DFT (r2SCAN) predicts that CaCo₂Si₂ (No. 139) has a unit-cell parameter a of 3.8656 angstrom and a c of 9.8806 angstrom. Experiment gives CaCo2Si2 (I4/mmm) a = 3.92, c = 9.92 Å. CCSD(T)//ωB97X-D3(BJ) predicts that the gas-phase dissociative ionization e⁻ + GeEt → Ge + C2H5⁺ + 2 e⁻ (remark: not checked against measurements; an atom's spin-orbit lowering may be too small) has a 0 K thermochemical limit for the reaction of 10.50 eV. scalar-relativistic r²SCAN gives the isolated neutral Zr–Lu diatomic system (lowest electronic state found, interaction energy divided by the bare nuclear Coulomb repulsion) (remark: not checked against measurements) a V(r)/[Z₁Z₂e²/(4πε₀r)] at a separation of 0.8 Å of 0.0112, a V(r)/[Z₁Z₂e²/(4πε₀r)] at a separation of 0.9 Å of 0.00765 and a V(r)/[Z₁Z₂e²/(4πε₀r)] at a separation of 1 Å of 0.00522. r²SCAN+rVV10 gives zinc blende Al₀.₇₅Sc₀.₂₅N doped with 8.33% B on the cation sites (fully relaxed Al₃₂Sc₁₂B₄N₄₈ supercell, one special quasi-random structure) a CN_eff(Al) of 4.0, a d_mean(Al), bond length of 1.902 angstrom, a CN_eff(Sc) of 4.0, a d_mean(Sc), bond length of 2.067 angstrom, a CN_eff(B) of 3.2 and a d_mean(B), bond length of 1.547 angstrom. HISS + transition-state theory with a kT/h prefactor predicts that an N dangling bond (backed by two Si) near the interface of nitrided SiO2 on Si0.75Ge0.25(110) strained to Si (0.3 Å into the amorphous SiO2 from interface 2, total charge 0, reaction: N-H → bare N + H in a nearby bond) (remark: one path at one site in one model; the atom ends bonded to another, not bare; the bonds that change differ from those named; not checked against measurements) has a log10 of the reverse-reaction rate per second with zero-point vibrational energy correction, 125 °C of -19.3 and a log10 of the reverse-reaction rate per second with zero-point vibrational energy correction, 400 °C of -5.9. B2GP-PLYP-D3(BJ)//ωB97X-D3(BJ) predicts that gaseous Os(OH) (name: hydroxoosmium) (remark: not checked against measurements) has an adiabatic ionisation potential (AIP) of 8.37 eV, a VEA of 0.85 eV, an EA_ad of 1.06 eV and an anion VDE of 1.45 eV. PBEsol ΔSCF on r²SCAN+rVV10 geometries predicts that an O atom (in C3NiO3; bonded to C; O-C 1.17 Å; one of 2 alike) of reacted Ni(CO)4 (split into C3NiO3 (on Al and Ni) and CO (on Ni)) on bare (110) face of NiAl (areal coverage of 1.08 per square nanometer) (remark: not checked against measurements; other products may be lower) has an O 1s binding energy plus the adsorbate-free surface's work function minus the 1s binding energy of O bonded to C in gaseous Ni(CO)₄ of -4.04 eV. transition-state theory on r²SCAN+rVV10 predicts that the reaction BuNH2 → C4H10N* + H* (by N-H scission, opening one of the surface's Si-N bonds; BuNH2 = butylamine) on amorphous Si₃N₄ with surface densities of 4.3 NH₂ and 4.3 NH per nm² (1.16 nm² periodic slab, gas held at 10 Pa) (remark: this method missed its lab check on sticking probabilities; its edge-sharing tetrahedra may be unusually reactive; one patch of a glass that a learned potential made; the product can fall back, so it assumes a further step that takes 1 s; the slab has a lower form; with estimated vibrations) has a log10(r_net / s⁻¹) per site at 150 °C, competing reactions neglected of -10.5, a log10(r_net / s⁻¹) per site at 250 °C, competing reactions neglected of -9.3, a log10(r_net / s⁻¹) per site at 350 °C, competing reactions neglected of -10.0 and a log10(r_net / s⁻¹) per site at 450 °C, competing reactions neglected of -10.6. HSE06-D3(BJ)//r²SCAN+rVV10 gives the reaction H* + H* → H2(g) (recombinative desorption) with one atom from each of two neighbouring top atoms that aren't dimerised (SiH-H and SiH-H) on H-terminated Si(001)-(2×1) under +3.0% biaxial strain (2.51 nm² supercell) (remark: r2SCAN+rVV10 missed its lab check on barriers; a lower path may exist) a barrier height of 2.68 eV and a reverse barrier from the adsorbed products of 2.43 eV. hybrid DFT (HSE06) predicts that interstitial H near the interface of amorphous ZrO2 on amorphous Al2O3 (2.2 Å into the amorphous Al2O3 from interface 1, bonded to 1 O at charge +1, bonded to 1 Al at charge -1) (remark: one site in one model; shallow levels aren't counted) has a stable charge state at the VBM of amorphous ZrO₂ of 1 e and a stable charge state at the CBM of amorphous ZrO₂ of -1 e. hybrid DFT (HSE06) predicts that Vac_O–Ge_Al in sapphire (Al₂O₃) (charge 0, spin 1/2, about C1 symmetry, nucleus: Al with 5 O at 1.85 to 1.97 Å, 2.91 Å from the atom with the most spin) has a local spin population from Voronoi analysis of 0.203 electrons, a s-orbital spin population in the atom's PAW sphere of 0.034 electrons, a l = 1 component of the spin population in the atom's PAW sphere of 0.039 electrons and a d contribution to the site's PAW-sphere spin magnetisation of 0.010 electrons. DFT (r2SCAN) gives a free-standing 0.51 nm thick (100) film of NiSi (Pnma) (8 atomic layers, both faces Si-terminated and cut 0.87 Å above the next Ni layer, 300 K, current along [010]) (remark: not checked against measurements) a conductance per unit width in the ballistic limit (Fermi energy shifted by -0.2 eV) of 7.06 G₀/nm, a conductance per unit width in the ballistic limit (Fermi energy shifted by -0.1 eV) of 6.90 G₀/nm, a conductance per unit width in the ballistic limit (Fermi energy shifted by +0.1 eV) of 5.63 G₀/nm and a conductance per unit width in the ballistic limit (Fermi energy shifted by +0.2 eV) of 6.62 G₀/nm. r²SCAN on r²SCAN+rVV10 geometries gives a surface Ru atom (bonded to H and 9 Ru, and to Si of the adsorbate; 1.1 Å below the adsorbate-free surface's top heavy atom) beside reacted SiH3(NiPr2) (split into C6H14NSi (on O and Ru) and 3 × H (on Ru)) on Ru(0001), with a quarter layer of O in hcp hollows (2×2) (coverage 0.99 per nm²) (remark: other products may be lower) a ground-state q_Bader(Ru) of -0.14 e and an atoms-in-molecules (AIM) charge on Ru with the core vacancy present and its charge counted of -0.44 e. r²SCAN+rVV10 predicts that AlN, layered hexagonal, buckling suppressed by constraint, Sc dopant on 50% of cation sites (fully relaxed Al₂₄Sc₂₄N₄₈ supercell, one special quasi-random structure) has an a lattice parameter of 3.498 angstrom and a lattice parameter c of 4.344 angstrom. harmonic transition-state theory on optB88-vdW//rev-vdW-DF2 predicts that BHBr₂(ads) → BHBr(ads) + Br(ads) on the Mo(321) surface (remark: the same calculation in rev-vdW-DF2 missed its lab check on barriers) has a log10 of the forward rate coefficient in s⁻¹ at 200 °C of 12.6, a log10 of the forward rate coefficient in s⁻¹ at 300 °C of 12.6, a log10 of the forward rate coefficient in s⁻¹ at 400 °C of 12.6, a log10 of the reverse rate coefficient in s⁻¹ per surface site at 300 °C, for unit coverages of the reacting species of 2.3 and a log10 of the reaction probability per gas-surface collision at 300 °C of 0.0. DFT (r2SCAN) gives a Zn atom (neighbours O at 1.94, 2.01, 2.05 and 2.11 Å; H at 1.73 Å; nearest metal Zn at 2.84 Å; 1.73 Å from the defect) at interstitial H (charge 0; as H on metal; nearest metals Zn at 1.7 Å, Zn at 1.8 Å, Zn at 3.0 Å, Zn at 3.2 Å and Zn at 3.3 Å) in a-GaZnO (Ga:Zn = 1:5) (remark: a learned potential made the glass; this form is never the stable one in HSE06) a s-orbital spin population in the atom's PAW sphere of -0.006 electrons, a p contribution to the atom's net spin in its projector augmented-wave (PAW) sphere of 0.002 electrons and a l = 2 spin population in the atom's PAW augmentation sphere of 0.081 electrons. r²SCAN+rVV10 gives a free-standing (101) slab of tetragonal (P42/nmc) HfO₂ with 5 cation layers (bare slab, lateral cell dimensions optimized, areas based on the original cut, indices in the 3.6 × 3.6 × 5.2 Å basis) (remark: not checked against measurements; the film left that phase as it relaxed, and what it became depends on the search; the k-mesh can miss a band edge) a VBM depth below the mean vacuum level of the two faces of 7.17 eV, a mean electron affinity of the two faces of 2.33 eV and a theoretical band gap (counting any surface states) of 4.8 eV. rev-vdW-DF2 gives TiN(100) slab, N/Ti-terminated, with adsorbed atomic F (remark: this method missed its lab check) an adsorption energy E_ads (negative = bound) of -5.52 eV and a reaction energy of formation from gaseous HF and gaseous H₂ of -1.63 eV. rev-vdW-DF2 predicts that a single Ti_Si defect 0.5 Å beneath the Si-terminated t-WSi₂(112) surface (Ti displaced from the lattice site after relaxation) has a height h of Ti above the top atoms of the bare surface of 0.23 angstrom, an off-site displacement of Ti of 1.22 angstrom, a distance from the titanium atom to its nearest silicon neighbor of 2.48 angstrom, a distance from the titanium atom to its nearest tungsten neighbor of 2.68 angstrom, a Ti Bader charge of 1.07 e and a largest shift in a host atom's position of 0.83 angstrom. DFT (r2SCAN) predicts that substitutional Ti on the Au site at the (111) intrinsic stacking fault in Au (No. 225) (remark: not checked against measurements) has a segregation energy at the site closest to the fault plane (negative = bound) of 0.083 eV and a ΔE_seg (most favorable site near the fault, negative = segregation favored) of 0.010 eV. scalar-relativistic LDA predicts that the isolated neutral Al–As diatomic system (lowest unrestricted SCF solution located) (remark: unlike r2SCAN's) has a number of unpaired electrons (n_α − n_β) at r = 0.3 Å of 0.00, a number of unpaired electrons (n_α − n_β) at r = 0.35 Å of 0.00 and a number of unpaired electrons (n_α − n_β) at r = 2 Å of 0.00. B2GP-PLYP-D3(BJ)//ωB97X-D3(BJ) gives the gas-phase dissociative electron attachment e⁻ + BMe2(OSiMe3) → BMe(OSiMe3) + CH3⁻ (remark: not checked against measurements) a 0 K thermochemical limit for the reaction of 4.27 eV. ωB97M-V//ωB97X-D3(BJ) predicts that gaseous GeMe2(OiPr) (name: isopropoxodimethylgermanium) (remark: not checked against measurements) has an adiabatic ionisation potential (AIP) of 6.15 eV. r²SCAN+rVV10 gives a 5-atom Ta cluster on monolayer WS2 (lowest heaped or upright form) a shortest intracluster Ta–Ta distance of 2.50 angstrom, a nearest-neighbor distance to a surface S atom of 2.31 angstrom, a sum of the Bader charges of the cluster atoms of 2.38 e, a Hirshfeld-partitioned net spin moment on the supported cluster of 0.6 μB and an E_adh (vs. isolated cluster at its as-adsorbed geometry, positive if bound) of 5.22 eV.